PBEsol run on monoclinic Cd2MgBa3O6 in C2, #5 finished: mean electronic relative permittivity = 4.229, long-wavelength refractive index (mean over directions) = 2.056
LDA run on tetragonal MoTiGe in P4/nmm, #129 (remark: doubtful: it includes the strain energy of another functional's geometry) finished: energy of formation = -0.25 eV per atom
PET-OMat-S (machine-learned potential) run on epsilon-TaN in P-62m, #189, (0001) biaxial strain, ε = -0.8% finished: volume = 11.4 Å³ per atom [experiment: unstrained TaN (P-62m): volume 11.34 Å³/atom (diffraction)]
PET-OMat-S (machine-learned potential) run on ZrHf2Mo in P4/mmm finished: volume = 20.8 Å³ per atom
r²SCAN+SOC run on tetragonal Pt2Hf2Ca in I4/mmm, #139 finished: density of states within about 0.2 eV of the Fermi level = 0.481 states/eV per atom
LDA run on monoclinic BiMn2Se in C2/m, #12 finished: density of states within about 0.4 eV of the Fermi level = 0.622 states/eV per atom, spin polarisation near the Fermi level = -39.30 %, largest spin moment on one atom = 4.319 μB
PET-MAD-S 1.6 (machine-learned potential) run on trigonal Cd4Mg2SeTe5 in P3m1, #156 finished: shear modulus (Hill average) = 12.55 GPa, Young's modulus (Hill average) = 33.95 GPa, elastic constant C11 = 58.99 GPa, elastic constant C12 = 29.04 GPa, elastic constant C13 = 26.24 GPa, elastic constant C33 = 64.14 GPa
PBEsol+D3 run on orthorhombic Al2In2N3As in Cmm2, #35, at p = 4.5 GPa finished: calculated band gap = 0.00 eV
PBEsol run on rhombohedral ordered AlP0.25As0.5Sb0.25 in R3m, #160 finished: hole mass (harmonic mean over directions) = 0.263 m_e, shear modulus (Hill average) = 37.13 GPa, Young's modulus (Hill average) = 94.42 GPa, elastic constant C11 = 124.8 GPa, elastic constant C12 = 43.30 GPa
vdW-DF2 run on monoclinic Sr2GeO4 in P21/m, #11 finished: calculated smallest direct gap = 3.149 eV
HISS run on tetragonal CuNiTe in P4/nmm, #129 finished: lowest optical phonon at the zone centre (negative if imaginary) = 77.28 cm⁻¹
PBEsol run on orthorhombic AuPdRhZr in Pmmm, #47, uniaxially strained by +0.8% along [010] (remark: without LO-TO splitting) finished: top optical phonon = 199 cm⁻¹
MACE-MPA-0 (machine-learned potential) run on triclinic ordered BaSe1.5S0.5 in P1, #1 finished: energy of formation = -1.39 eV per atom
PBEsol run on NaHgSbS4 in I-4 finished: bulk modulus = 16 GPa
PBEsol run on tetragonal In2AuNi in P4/mmm, #123, at p = 10 GPa (remark: without LO-TO splitting) finished: top optical phonon = 189 cm⁻¹
HSEsol run on hexagonal PtB in P63/mmc, #194 (remark: without LO-TO splitting) finished: top optical phonon = 746 cm⁻¹
OFR2 run on trigonal AlCo2Ge2 in P-3m1, #164 finished: volume = 13.2 Å³ per atom
HSE06 run on monoclinic ordered Mg0.5Cd0.5Se in Cm, #8 finished: highest zone-centre vibration of the computed cell = 290.2 cm⁻¹, energy of mixing from CdSe and MgSe in the F-43m structure = 1.329 meV/atom
HSE06 run on hexagonal Ga3Cu2Sr in P6/mmm, #191 finished: density of states within about 0.2 eV of the Fermi level = 0.268 states/eV per atom
HSE03 run on tetragonal Ni2PdRhGe2 in P4mm, #99 finished: density of states within about 0.2 eV of the Fermi level = 0.285 states/eV per atom
HISS run on orthorhombic PNO2F6 in Cmmm, #65, at p = 0.5 GPa finished: calculated band gap = 6.54 eV
MACE-MPA-0 (machine-learned potential) run on monoclinic ZnPtPdSc2 in Cm, #8 finished: highest zone-centre vibration of the computed cell = 238.5 cm⁻¹, energy of mixing from Sc2Pd2Zn and Sc2Pt2Zn in the Immm structure = -8.184 meV/atom
r²SCAN+rVV10 run on Hf3NbS8 in P-3m1 (remark: without LO-TO splitting) finished: top optical phonon = 344 cm⁻¹
PBEsol run on Nb2P3 in P-6m2 finished: elastic constant C33 = 432.0 GPa, elastic constant C44 = 102.3 GPa, Drude plasma energy (mean over directions) = 3.064 eV, Drude plasma energy (in the basal plane) = 3.015 eV, Drude plasma energy (along c) = 3.160 eV, resistivity times mean free path, ρλ (mean over directions) = 22.23 10⁻¹⁶ Ω m²